DFT results

formula; symmetry; case; method; remark; ω_max(Γ) [cm^-1]; expt.
Zn2BeMnO4; No. 121; with the lattice vectors of MgBeZn2O4; SevenNet-l3i5 (machine-learned potential); without LO-TO splitting; 654; -
IrHf7; No. 139; -; r2SCAN meta-GGA; without LO-TO splitting; 168; -
BaLaKF6; No. 174; with the lattice vectors of KLaPbF6; DFT (PBEsol); without LO-TO splitting; 408; -
BaHSI; No. 186; -; WC; without LO-TO splitting; 2551; -
YNaO2; No. 194; -; DFT (PBEsol); without LO-TO splitting; 519; -
Rh2As; No. 225; -; PET-OMAD-S (machine-learned potential); without LO-TO splitting; 252; -
Zn2MgBeS4; No. 111; -0.5% isotropic strain within the (100) plane; r2SCAN meta-GGA; without LO-TO splitting; 487; -
Ag2ZrLaSb2; No. 164; -; HSE06 hybrid DFT; without LO-TO splitting; 183; -
NiTe; No. 166; under uniaxial strain of +1% in the [1-100] direction; HSE06+D3(BJ); without LO-TO splitting; 256; -
Sn5PbS6; No. 12; -; DFT-LDA; without LO-TO splitting; 229; -
ordered Mg0.8Zn0.2Se; No. 166; -; r2SCAN meta-GGA; without LO-TO splitting; 333; -
AlIn5As2Sb4; No. 156; +2% (0001) biaxial strain, out-of-plane dimension fixed; DFT (PBEsol); without LO-TO splitting; 326; -
fergusonite LuNbO4; C2/c; +0.8% uniaxial strain along [100]; r2SCAN meta-GGA; without LO-TO splitting; 808; -
B11 AuTi; -; strained +3.38% in shear between [110] and [001]; PET-OMat-S (machine-learned potential); without LO-TO splitting; 280; -
ordered Zr1.5Ti1.5Te2; No. 38; -; rVV10; without LO-TO splitting; 234; -
CdBe5Te6; No. 157; -; DFT (PBEsol); without LO-TO splitting; 489; -
PbCdAg2S2Se2; No. 42; strained +3.6% in shear between [100] and [010]; MACE-MPA-0 (machine-learned potential); without LO-TO splitting; 254; -
Hg4SiGe3Te4; No. 156; -2.25% isotropic strain within the (0001) plane; PET-OMat-S (machine-learned potential); without LO-TO splitting; 235; -
SiO2; No. 5; -; HSE06 hybrid DFT; without LO-TO splitting; 1235; SiO2 (P42/mnm): highest zone-centre phonon 966.2 cm⁻¹ (Raman)
WTiCAs; No. 186; -; HSE06 hybrid DFT; without LO-TO splitting; 661; -
GaAlIn2S4; No. 8; -0.5% isotropic strain within the (010) plane; DFT (PBEsol); without LO-TO splitting; 468; -
TiW2Ta2; No. 107; -; MACE-MPA-0 (machine-learned potential); without LO-TO splitting; 234; -
hexagonal CoMnGe; No. 194; under uniaxial strain of -3% in the [11-20] direction; r2SCAN meta-GGA; without LO-TO splitting; 299; -
VNb6; No. 12; -; r2SCAN meta-GGA; without LO-TO splitting; 207; -